Computed values

Compound & Space group & Case & Theory & Remark & Result & experiment \\
\hline
nitrided SiO2 layer on (001)-oriented Si & - & Si atom (bonded to 1 H at 1.51 Å, 1 O at 1.64 Å and 2 Si at 2.34 Å; bonded to the added H; 1.3 Å into the Si from the interface) at a regular Si-Si bond with added 2 H (charge 0; 1.3 Å into the Si from the interface) in a stack & PBEsol ΔSCF on HSE06 geometries & atoms' shifts narrowly missed their lab check; one small model of the interface; the frozen core made Si's shifts 12% too large in test molecules & Si 2p binding energy minus its mean over interior atoms of the silicon without the defect 1.07 eV; Si 2p core-level shift in the initial-state approximation, relative to the average for atoms inside the silicon in the absence of the defect 0.63 eV; final-state component of the Si 2p CLS (vs. defect-free Si interior average) 0.44 eV & - \\
W & Im-3m & C migration by the interstitial mechanism & DFT (r2SCAN) & this method missed its lab check on diffusivities & migration energy for three-dimensional diffusion excluding zero-point energy 1.62 eV; zero-point-corrected energy barrier to three-dimensional migration 1.58 eV & - \\
diamond cubic elemental silicon & - & vacancy–O defect pair (Vac_Si–O_i), charge +1, spin 1/2, about C2v symmetry, nucleus: Si with 4 Si at 2.33 to 2.38 Å, 2.33 Å from the atom with the most spin, mean of 2 alike & PBEsol on HSE06 geometries & another electronic state than HSE06's & integrated spin magnetization in the atom's Voronoi volume 0.005 electrons & - \\
cubic boron monoarsenide (BAs) & F-43m, #216 & (111) CTB, rotational twin, 2% biaxial compressive strain in-plane & LDA on r2SCAN geometries & not checked against measurements & fault energy per unit area -25.6 mJ/m² & - \\
amorphous In-Ga-Zn-O (In:Ga:Zn = 1:3:2) & - & Zn atom (bonded to 4 O at 1.92 to 2.08 Å), melt-quench model no. 2, without defects & HSE06 on r2SCAN geometries & such values missed their lab check; a learned potential made the glass & C_Q(⁶⁷Zn) 23.5 MHz & - \\
amorphous In-Zn oxide (In:Zn = 1:1) & - & In atom (bonded to 5 O; 3.80 Å from the defect) at an O vacancy (charge +2; the missing O was bonded to 1 In and 3 Zn; nearest metals Zn at 2.3 Å, Zn at 2.3 Å, Zn at 2.5 Å, In at 2.5 Å and Zn at 3.0 Å) & DFT (r2SCAN) & not checked against measurements; a learned potential made the glass; without the cell's charged background, about 0.2 eV higher per unit of positive charge; with the core hole its sign may differ & In 1s binding energy shift in the initial-state approximation, relative to the In mean in the pristine film -0.02 eV; initial-state In 1s core-level shift (CLS) from the same atom's binding energy in the pristine structure 0.32 eV & - \\
single Co atom inserted into an amorphous SiN:H network with 20 at.% H & - & charge state 0, ground-state site in each structural model, averaged over models & DFT (r2SCAN) & the glass is a bond-switching model & QB(Co) 0.20 e; total magnetic moment 1 μB & - \\
cyclo[CH2CHCHCHCHCH] adsorbed on Ru/Si-terminated CsCl-type RuSi(110) & - & - & rev-vdW-DF2 & - & Bader net charge Q_ads -0.71 e; change in work function due to adsorption of one adsorbate per 0.97 nm² -0.90 eV; largest harmonic frequency of the adsorbed species 3076 1/cm & - \\
interstitial O in amorphous In-Ga-Zn oxide (In:Ga:Zn = 5:1:6) & - & at a site where it rests at charge 0 as a peroxide ion, with O bonded to In at 2.24 Å, In at 2.31 Å, Zn at 2.42 Å, and O bonded to In at 2.20 Å, In at 2.31 Å, In at 2.35 Å & HISS & a learned potential made the glass; not checked against measurements, and a related check on crystals missed; a single hole may be bound too weakly; one site in one model & effective electron correlation energy (U) -1.35 eV & - \\
freestanding (-111)-oriented monoclinic HfO2 (P21/c) thin film with a thickness of 6 cation layers & - & bare, doped with 2 N for O and 1 O vacancy per 44 Å² cell, dopants in the second cation layer & r2SCAN+rVV10 & not checked against measurements; the k-mesh can miss a band edge & IP (surface near the dopants) 6.95 eV; far-side ionization potential (IP) 6.62 eV; χ (dopant-side surface) 3.64 eV; electron affinity χ on the far side of the film 3.31 eV; calculated band-gap energy (counting any surface states) 3.31 eV & - \\
h-boron nitride & P6_3/mmc, #194 & H at an interstitial site (H_i), at the experimental lattice parameters, charge state -1 & DFT (r2SCAN) & such values missed their lab check & mean N 1s BE shift vs. defect-free bulk in the initial-state approximation (3 atoms 2.2 Å from the defect centre, lower-valued of 2 groups at this distance) -1.87 eV; N 1s BE shift vs. defect-free bulk in the initial-state approximation (single atom 2.2 Å from the defect centre, higher-valued of 2 environments at this distance) -0.85 eV; initial-state N 1s BE shift vs. pristine bulk (one atom, 3.2 Å from defect center) -0.60 eV & - \\
4H-carborundum & - & Cu incorporated on the Si sublattice (Cu_Si), 4H polytype, charge -1, spin 1, on the hexagonal site of Si, about C3v symmetry, nucleus: C with 3 Si at 1.82 Å and 1 Cu at 2.00 Å, 2.0 Å from the atom with the most spin & hybrid DFT (HSE06) & not fully relaxed & isotropic HFCC for ¹³C -3.25 MHz; anisotropic ¹³C HFC A_aniso (A∥ = A_iso + 2A_aniso) -0.39 MHz; integrated spin magnetization in the atom's Voronoi volume 0.030 electrons; p-orbital spin population in the atom's PAW sphere 0.015 electrons & - \\
reaction HCl* → Cl* + H* on Si-terminated tetragonal MoSi2(112) precovered with 3.2 Cl per nm² & - & in-plane cell area 1.24 nm² & rev-vdW-DF2 & this method missed its lab check on clean surfaces' barriers & activation energy from the adsorbed reactant 0.38 eV; activation energy of the reverse reaction from the separately adsorbed products 1.51 eV; change in transition-state energy from the clean surface, with both energies relative to the gas 0.07 eV & - \\
symmetric tilt boundary on the (11-23) plane of hcp ruthenium, rotation axis [1-100] & - & - & DFT (r2SCAN) & this method missed its lab check & interfacial energy of the grain boundary 1.886 J/m2; area-normalised excess volume 0.29 Å & - \\
HfO2/SiO2 on Si(001) & - & O vacancy (charge 0; 2.2 Å into the amorphous SiO2 from the Si/SiO2 interface at the channel's lower face; nearest its centre are Si at 1.3 Å, Si at 1.3 Å and O at 2.1 Å) in a stack & PBEsol on HSE06 geometries & atoms' shifts narrowly missed their lab check; one small model of the interface & change in Si 2p binding energy on introducing the defect (initial-state model, 2-atom average at 1.3 Å from the defect centre) -0.22 eV; defect-induced initial-state ΔEB(O 1s) for one atom at a distance of 2.1 Å from the defect center 0.09 eV; defect-induced ΔEB(O 1s) (initial state, one atom 2.4 Å from the defect center, lower of 2 distinct values there) -0.04 eV; initial-state ΔBE(O 1s) due to the defect (single atom, higher ΔBE of 2 site types 2.4 Å from defect center) 0.05 eV; change in O 1s binding energy on introducing the defect (initial-state model, 2-atom average at 2.5 Å from the defect centre) 0.00 eV; defect-induced initial-state ΔEB(O 1s) for one atom at a distance of 2.7 Å from the defect center -0.05 eV & - \\
gaseous GeCl3(OCH2CF3)⁻ & - & doublet, anion of: trichloro(2,2,2-trifluoroethoxy)germane & ωB97X-D3(BJ) & - & θ_max(Cl–Ge–O) 100 degrees & - \\
the gas-phase reaction Al(CH3)2I → Al(CH2)I + CH4 & - & - & RPBE//PBE0-D3(BJ) & not checked against measurements & enthalpy change for the reaction at 298 K 243.3 kJ mol⁻¹ & - \\
low-density amorphous structure of InGaZnO4 at 4.75 grams per cubic centimetre & - & In atom (with a share of the trapped electrons; neighbours O at 2.03, 2.11 and 2.18 Å; nearest metal In at 2.72 Å; 3.72 Å from the defect) at interstitial H (charge -1; as a hydroxyl; nearest metals Zn at 2.6 Å, Zn at 2.6 Å, In at 2.7 Å, Ga at 2.8 Å and Ga at 3.1 Å) & DFT (r2SCAN) & such values missed their lab check, which had only other elements; a learned potential made the glass; metals trap two of the electrons, and in HSE06 such forms are almost never as stable as charge +1 & C_Q (e²qQ/h) of ¹¹⁵In -330 MHz; η (EFG) 0.21 & - \\
thermal ALD of Rh on Rh(111) using RhH(PF3)4 and HCHO & - & doses: 10 Pa for 2 s then 100 Pa for 10 s, with 5 s purges & a mean-field microkinetic model on optB88-vdW//rev-vdW-DF2 (worse than guessing on published processes) & this model missed its lab check; no growth of Rh, with solid C favoured; that may be false, as this functional puts deposition too far uphill & net Rh loading per cycle at T = 100 °C 0.013 atoms/nm² & - \\
polar orthorhombic Hf0.5Zr0.5O2(111) thin film (space group Pca2_1) with silicon-terminated CoSi2(111) top and bottom electrodes shorted together & - & cation-ordered alloy, 6 cation planes thick, fluorite-structured CoSi2 coherently strained to the film, sharp interfaces, no domain walls, polarization with respect to cubic fluorite & LDA on r2SCAN+rVV10 geometries & the same calculation in HSE06 missed its lab check & electron barrier Φe at the interface with negative bound polarization charge 1.16 eV; electron Schottky barrier height with polarization pointing toward the interface 1.21 eV; p-type Schottky barrier with polarisation pointing away from the interface 2.84 eV; φBp at the interface where P points from the film into the electrode 2.79 eV & - \\
antipolar orthorhombic (Pbca) Hf0.5Zr0.5O2 doped with 6.25 cat.% Ti & - & in-plane cell vectors of the polar phase's (001) plane scaled by -3% biaxial strain, own orientation of lowest energy, one special quasi-random Hf15Zr15Ti2O64 cell & DFT (PBEsol) & not checked against measurements & smallest of the three pseudocubic lattice parameters 4.864 Å; intermediate pseudocubic lattice parameter 5.077 Å; length of the longest pseudocubic cell edge 5.257 Å & - \\
the gas-phase reaction MnEt(CO)5 → MnEt(CO)4 + CO & - & - & PBE0-D3(BJ) & - & initial-state Mn-C bond length for the ligand that is lost 1.833 Å; cumulative Wiberg-Mayer bond order of the leaving ligand to the remaining fragment 0.74; reciprocal of the compliance constant of the bond that breaks 262 N/m; atoms-in-molecules (AIM) charge on the leaving ligand in the reactant -0.14 e; electronic dissociation energy to unrelaxed fragments 190 kJ mol⁻¹ & - \\
2H-MoSe2 (P63/mmc) containing 2.0×10²¹ cm⁻³ substitutional As_Se defects (6.25% of Se sites) & - & bulk layered material, ordered neutral dopants, lattice constants fixed at pristine r2SCAN+rVV10 values, SOC neglected & r2SCAN on r2SCAN+rVV10 geometries & not checked against measurements & dopant-induced energy shift of the lowest-lying state split from the valence-band edge -0.501 eV; spectral weight w of the lowest-lying state split from the VB edge 17 %; doping-induced shift of the second-lowest sublevel of the split valence band edge 0.270 eV; spectral weight of the second-lowest sublevel of the split valence band edge 80 % & - \\
gaseous P(OH)3⁻ & - & doublet, in loosely held pieces, anion of: trihydroxyphosphine & ωB97X-D3(BJ) & - & ZPE correction 1.123 eV; lowest harmonic frequency 38 1/cm; highest harmonic frequency 3901 1/cm & - \\
gas-phase reaction MoF5(SH) → MoF5 + SH & - & - & PBE0-D3(BJ) & - & initial-state Mo-S bond length for the ligand that is lost 2.337 Å; cumulative Wiberg-Mayer bond order of the leaving ligand to the remaining fragment 1.17; reciprocal of the compliance constant of the bond that breaks 223 N/m; atoms-in-molecules (AIM) charge on the leaving ligand in the reactant -0.17 e; electronic dissociation energy to unrelaxed fragments 233 kJ mol⁻¹ & - \\
a-InGaO (In:Ga = 2:1) & - & O atom (bonded to 1 In and 2 Ga; 2.90 Å from the defect) at an O vacancy (charge 0; the missing O was bonded to 1 In and 2 Ga; nearest metals In at 1.7 Å, Ga at 1.8 Å, Ga at 2.5 Å, Ga at 3.3 Å and In at 3.4 Å) & DFT (r2SCAN) & such values missed their lab check; a learned potential made the glass; includes a lasting rearrangement of the glass & ¹⁷O quadrupolar coupling constant C_Q 5.38 MHz; η (EFG) 0.23 & - \\
gas-phase reaction [Mg(NHMe)2]2 → 2 Mg(NHMe)2 & - & - & ωB97M-V//PBE0-D3(BJ) & not checked against measurements & dissociation enthalpy at 298 K 251.6 kJ mol⁻¹; Gibbs energy change on reaction at 298 K and 1 bar 194 kJ mol⁻¹; Gibbs energy change on reaction at 500 K and 1 bar 153 kJ mol⁻¹; Gibbs energy change on reaction at 700 K and 1 bar 113 kJ mol⁻¹ & - \\
gas-phase reaction Ti(OiPr)4 + NH3 → Ti(NH2)(OiPr)3 + iPrOH & - & - & r2SCAN-D4//PBE0-D3(BJ) & not checked against measurements; the saddle lies below the separated products; the barrier from the reactants' complex may be much higher & Δ‡H (one step, 298 K, from separated reactants) 47.2 kJ mol⁻¹ & - \\
P21/c-phase HfO2 with 12.5% of cation sites Al, 6.25% of cation sites Ce and 3.12% of O sites vacant to compensate charge & - & zero external stress, random alloy modelled by one Hf26Al4Ce2O62 SQS & r2SCAN+rVV10 & not checked against measurements & BH 197 GPa; G_VRH 90 GPa & - \\
FeB-type hafnium monosilicide & - & lattice constants b < c < a & DFT (r2SCAN) & - & length of lattice vector a 6.868 Å; length of lattice vector b 3.771 Å; c 5.226 Å & a = 6.889, b = 3.772, c = 5.223 Å (diffraction, on the paper's own axes) \\
freestanding (010)-oriented monoclinic Hf0.5Zr0.5O2 (P21/c) thin film with a thickness of 6 cation layers & - & alternating Hf/Zr layers, 1 substitution(s) of 2 F for one O per 27 Å² cell on each side & one-shot HSE06 on r2SCAN+rVV10 orbitals and geometries & not checked against measurements; the k-mesh can miss a band edge & electron affinity from the bulk band edge for the surface with the higher vacuum level 3.56 eV; electron affinity (EA) based on the bulk conduction band edge, on the side where the vacuum level is lower 3.29 eV & - \\
a-InZnO (In:Zn = 1:3) & - & Zn atom (bonded to 4 O; to 3 O without the defect; 2.63 Å from the defect) at interstitial H (charge -1; as a hydroxyl; nearest metals Zn at 2.4 Å, Zn at 2.5 Å, Zn at 2.6 Å, Zn at 2.6 Å and Zn at 2.7 Å) & DFT (r2SCAN) & not checked against measurements; a learned potential made the glass; it may ionize in a larger cell; metals trap two of the electrons, and in HSE06 such forms are almost never as stable as charge +1; without the cell's charged background, about 0.2 eV higher per unit of positive charge; with the core hole its sign may differ & Zn 1s binding energy shift in the initial-state approximation, relative to the Zn mean in the pristine film 0.11 eV; initial-state Zn 1s core-level shift (CLS) from the same atom's binding energy in the pristine structure -0.53 eV & - \\